Fe3Se4 (C2/m): calculated and measured properties

Net moment
- calculated, r²SCAN: 0 μB/atom
- calculated, WC: 0.412 μB/atom
- calculated, r²SCAN+rVV10: 0.62 μB/atom
- calculated, LAK: 0.682 μB/atom
- calculated, GGA-PBEsol: 0.421 μB/atom
- calculated, GGA-PBE: 0.482 μB/atom
- lab: 0.0986 μB (saturation moment per atom, ordered NiAs type)
- lab: 0.1671 μB (saturation moment per atom, powder, experimental value quoted from Tewari 2020)

Volume
- calculated, GGA-PBEsol: 15.24 Å³/atom
- calculated, r²SCAN: 20.56 Å³/atom
- calculated, PET-OMat-S (machine-learned potential): 16.49 Å³/atom
- calculated, MACE-MPA-0 (machine-learned potential): 16.36 Å³/atom
- calculated, CHGNet 0.3.0 (machine-learned potential): 16.59 Å³/atom
- lab: 17.70 Å³/atom (diffraction)

Formation energy
- calculated, GGA-PBEsol: -0.309 eV/atom
- calculated, MACE-MPA-0 (machine-learned potential): -0.217 eV/atom
- calculated, r²SCAN: -0.33 eV/atom
- calculated, PET-OMat-S (machine-learned potential): -0.216 eV/atom
- lab: -212.2 kJ/mol, or -0.3142 eV/atom (formation enthalpy)
- lab: -50.7 kcal/mol, or -0.314 eV/atom (formation enthalpy, 298 K)
- lab: -235 kJ/mol, or -0.348 eV per atom (formation enthalpy, give or take 0.044, at 298 K)

Band gap
- calculated, r²SCAN+rVV10: 0.00 eV
- calculated, HSE: 0.00 eV
- calculated, GGA-PBE: 0.00 eV
- calculated, LAK: 0.00 eV
- calculated, GGA-PBEsol: 0.00 eV
- calculated, WC: 0.00 eV
- calculated, r²SCAN: 0.00 eV
- lab: 0 eV (metallic, no gap)

Density
- calculated, GGA-PBEsol: 7.516 g/cm³
- calculated, r²SCAN: 5.58 g/cm³
- lab: 6.52 g/cm³ (monoclinic, pseudo NiAs type, powder, 293 K, X-ray density from cell, neutron diffraction)